compound, space group, case, functional, remark, result, measured
orthorhombic germanium(II) sulfide, #62, -, vdW-DF2, -, V/N 26 Å³ per atom, volume = 20.48 Å³/atom (diffraction)
InO4W, #164, ε_biax = -3% in the (10-10) plane, HSE06+BSE, -, binding energy Eb of the lowest-energy direct exciton 0.969 eV; first bright exciton energy EX 3.865 eV; 589 nm refractive index with excitonic contributions included 2.010, -
LaNi4Si4Y, #65, -, r²SCAN, -, N(E) within ~0.2 eV of EF 0.655 states/eV per atom, -
BrF3PdTl2, #38, -, MS0, -, V/N 23 Å³ per atom, -
BiGaO3, #167, -, GGA-PBEsol, -, theoretical lowest direct bandgap 2.520 eV, -
Ag2CdS2SeSnTe, #8, -1.2% uniaxial strain parallel to [010], SCAN0, -, theoretical bandgap energy 1.5 eV, -
InPt2SiZn4, #187, -, r²SCAN, -, formation enthalpy -0.3 eV per atom, -
TeAs2, P-3m1, "+1.5% uniaxial strain along [1-100], other dimensions held", r2SCAN0, doubtful, theoretical lowest direct bandgap 0.694 eV, -
Cu3P2Y, #164, -, PET-OMat-S (machine-learned potential), -, V/N 15 Å³ per atom, -
NaAlSiS4, I-4, -, vdW-DF-C09, -, hole eff. mass (directional harmonic avg.) 1.469 m₀, -
AlMn2S8V3, #166, constrained to the Mn2Cr3AlS8 lattice, r²SCAN, -, theoretical bandgap energy 0.3 eV, -
Pt2AgAuGa4, Pm, +2% biaxial strain in the (010) plane, GGA-PBEsol, doubtful, energy relative to the unstrained structure 4.251 meV per atom, -
FeO6Sr2Ta, #123, ε_biax = +1% in the (001) plane, GGA-PBEsol, -, N(E) within ~0.2 eV of EF 0.281 states/eV per atom; spin polarisation of the electronic states near the Fermi level -42.24 %; highest spin magnetic moment among all atomic sites 3.002 μ_B; energy relative to the unstrained structure 2.539 meV per atom; average of the two in-plane principal stresses (tension taken as positive) 3.538 GPa, -
L12 Pd3V, -, ε_biax = -0.5% in the (001) plane, PBEsol+DMFT, -, largest local d moment surviving at long times in the paramagnet 1.686 μ_B; highest instantaneous on-site magnetic moment of the d electrons 2.413 μ_B; m*/m_band 2.555, -
AlCo5Ni4, #156, -, r²SCAN, -, crystallographic density Dx 8.463 g/cm³; average nearest-neighbor distance 2.440 Å; lattice parameter along the a axis 2.517 Å; unit-cell parameter c 19.91 Å; avg. NN distance at the Al site (12 neighbors) 2.492 Å, -
FeNiPd6, #123, -, MACE-MPA-0 (machine-learned potential), -, incompressibility 167 GPa, -
LuNaTe2, #166, -, rSCAN, doubtful: it includes the strain energy of another functional's geometry, formation enthalpy -1.5 eV per atom, -
UNiP2, P4/nmm, +0.5% biaxial strain in the (001) plane, GGA-PBEsol, -, V/N 15 Å³ per atom, -
Cu3N, Pm-3m, -, r2SCAN-L, -, V/N 14 Å³ per atom, volume = 13.87 Å³/atom (diffraction)
Al2In3P4Sb, #160, -, MN15, -, theoretical bandgap energy 2.3 eV, -
InIrLi2, #139, -, PET-OMat-S (machine-learned potential), -, elastic stiffness constant C44 29.16 GPa; Poisson's ratio νH in the Hill approximation 0.366, -
MoSi4W, #129, ε_biax = +2% in the (001) plane, TM, -, N(E) within ~0.4 eV of EF 0.110 states/eV per atom; energy relative to the unstrained structure 16.86 meV per atom; average of the two in-plane principal stresses (tension taken as positive) 9.942 GPa, -
NbPt3Se6Te2, #156, -, LDA, -, theoretical bandgap energy 0.0 eV, -
HgMgTe4Zn2, #38, -, HLE17, -, theoretical bandgap energy 1.1 eV, -